{"formula": "Mn3Co2", "sg": "C2/c", "xc": "GGA-PBEsol", "remark": "without LO-TO splitting", "highest Γ-point phonon frequency [cm⁻¹]": 319}
{"formula": "PdGa5", "sg": "I4/mcm", "case": "Ni_Pd, 1 in 4", "xc": "MS1", "remark": "doubtful", "D(E) averaged from about 0.4 eV below to about 0.4 eV above E_F [states/eV per atom]": 0.242}
{"formula": "V", "case": "(111) film, about 8 Å thick, with W for the outermost V", "xc": "GGA-PBEsol", "D(E) averaged from about 0.2 eV below to about 0.2 eV above E_F [states/eV per atom]": 1.070}
{"formula": "FrInO2(110) surface", "sg": "I-42d", "case": "11.2 Å film", "xc": "r²SCAN+rVV10", "EA [eV]": 2.97}
{"formula": "LaNiO2", "sg": "P4/mmm", "case": "Ba substituting for La, 1 in 8", "xc": "GGA-PBEsol", "unit-cell parameter a [Å]": 3.883, "c [Å]": 3.403, "average of the 8 shortest interatomic distances from the doping site [Å]": 2.704, "relative variation of the volume per atom [%]": 1.425}
{"formula": "SrNi2Ge(11-20) surface", "sg": "R-3m", "case": "6.1 Å film", "xc": "HSE", "remark": "doubtful: it includes the strain energy of another functional's geometry", "specific surface energy [J m-2]": 1.17}
{"formula": "Mg2Pd3As2(010) surface", "sg": "C2/m", "case": "9.2 Å film", "xc": "LDA", "remark": "doubtful: it includes the strain energy of another functional's geometry", "specific surface energy [J m-2]": 1.27}
{"formula": "La2Pd2Au3", "sg": "C2/m", "case": "(001) surface, 20.1 Å film", "xc": "LDA", "remark": "doubtful: it includes the strain energy of another functional's geometry", "specific surface energy [J m-2]": 1.40}
{"formula": "HgZn4STe4(100) surface", "sg": "Imm2", "case": "8.5 Å film", "xc": "SOGGA", "ionization energy [eV]": 5.31}
{"formula": "Hf3Pd5", "sg": "P4/mmm", "case": "(110) surface, 9.6 Å film", "xc": "r²SCAN", "electron work function [eV]": 4.21}
{"formula": "Sr3SbO6", "sg": "R-3", "case": "K_Sr (site 1 of 2), 1 in 12", "xc": "GGA-PBEsol", "remark": "doubtful: the average over energy may be far from the value at the Fermi level itself, and can even change the other way", "D(E) averaged from about 0.4 eV below to about 0.4 eV above E_F [states/eV per atom]": 0.863}
{"formula": "Na4AgI5", "sg": "R-3m", "case": "neutral V_I (site 2 of 3), 30-atom cell", "xc": "r²SCAN", "average outward displacement of the defect's nearest neighbors [Å]": -0.093, "displacement d_max of the most displaced host atom [Å]": 0.110}
{"formula": "SrCdH4F8", "sg": "F222", "xc": "r²SCAN", "calculated bandgap energy [eV]": 6.59}
{"formula": "Cu2Al2Se3Te", "sg": "C2", "xc": "MS0", "calculated widest band gap in the vicinity of the Fermi level [eV]": 1.388, "calculated energy separation between the highest filled and lowest empty states [eV]": 1.388}
{"formula": "KAcCl4", "sg": "P4/mmm", "case": "Li_K, 1 in 4", "xc": "PET-OMat-S (machine-learned potential)", "ΔE_sub [eV]": 0.91}
{"formula": "NbPtB", "sg": "Cmcm", "case": "P_B, 1 in 10", "xc": "r²SCAN+D3(BJ)", "D(E) averaged from about 0.4 eV below to about 0.4 eV above E_F [states/eV per atom]": 0.384}
{"formula": "BaAuSn3", "sg": "I4mm", "xc": "r²SCAN", "unit-cell parameter a [Å]": 5.061, "c [Å]": 11.17, "ρ [g/cm^3]": 8.016, "average nearest-neighbour interatomic distance [Å]": 2.962, "smallest interatomic separation [Å]": 2.731, "experimental value": "a = 4.997, c = 11.111 Å (293 K, diffraction)"}
{"formula": "NiSi (nickel monosilicide)", "sg": "Pmmn", "xc": "r²SCAN", "D(E) averaged from about 0.4 eV below to about 0.4 eV above E_F [states/eV per atom]": 0.258}
{"formula": "monoclinic FeAsO4", "sg": "P21/c", "xc": "HISS", "remark": "not the ground state", "total magnetic moment per atom [μ_B/atom]": 0.83}
{"formula": "MgInAl", "sg": "I4mm", "case": "neutral In-on-Mg antisite, 27-atom cell, from the pure elements", "xc": "r²SCAN", "remark": "doubtful", "defect formation enthalpy ΔH_f [eV]": 0.25}
{"formula": "MgCu2Zn4(101) surface", "sg": "I4/mmm", "case": "7.7 Å film", "xc": "GGA-PBEsol", "calculated bandgap energy [eV]": 0.00}
{"formula": "CuAlSeTe", "sg": "Cc", "case": "P_Te, 1 in 10", "xc": "r²SCAN", "ΔE_sub [eV]": 0.55}
{"formula": "Hg2Zn2S3Se", "sg": "Cm", "case": "neutral S_i, 32-atom cell, from the pure elements", "xc": "r²SCAN", "defect formation enthalpy ΔH_f [eV]": 1.63}
{"formula": "Ti3Nb2Al2C3", "sg": "R-3m", "case": "neutral Ti-on-Nb antisite, 40-atom cell", "xc": "r²SCAN-L", "D(E) averaged from about 0.4 eV below to about 0.4 eV above E_F [states/eV per atom]": 0.372}